Calculated properties

Ir1 W1 in P4/mmm, No. 123 | r2SCAN+SOC | volume: 14.9 Å³ per atom; vs lab value: Ir1 W1 (Pmma): volume 14.78 Å³/atom (diffraction)
Al1 Na1 O6 Sn2 in R3, No. 146 | LDA | volume: 11.1 Å³ per atom
Cr3 P3 Ta1 Ti2 in Amm2, No. 38 | r²SCAN | volume: 12.8 Å³ per atom
Cm3CdO4 in Pm-3m | HSE06 (remark: not the ground state) | volume: 15.5 Å³ per atom
Cs2RbTaS2Se2 in Fmm2 | MACE-MPA-0 (machine-learned potential) | volume: 38.6 Å³ per atom
PtPd2Ge4 in R-3m | PBEsol | volume: 17.3 Å³ per atom
Cu2NiAl3 in P4/mmm | PBEsol | volume: 12.5 Å³ per atom
P1 Pd1 Pt1 Te3 in C2/m, No. 12 | PBEsol | volume: 22.3 Å³ per atom
Br1 Cl4 Cs2 I1 Ir1 in I4mm, No. 107 | PBEsol | volume: 30.9 Å³ per atom
Ge3 O16 Si5 in P1, No. 1 | SevenNet-l3i5+D3(BJ) (machine-learned potential) | volume: 12.2 Å³ per atom
Co2 Ni1 in I41/amd, No. 141 | EAM (force field) | volume: 11.1 Å³ per atom
Al4 As1 Bi1 P2 in I-4, No. 82 | PBEsol+D3(BJ) | volume: 22.9 Å³ per atom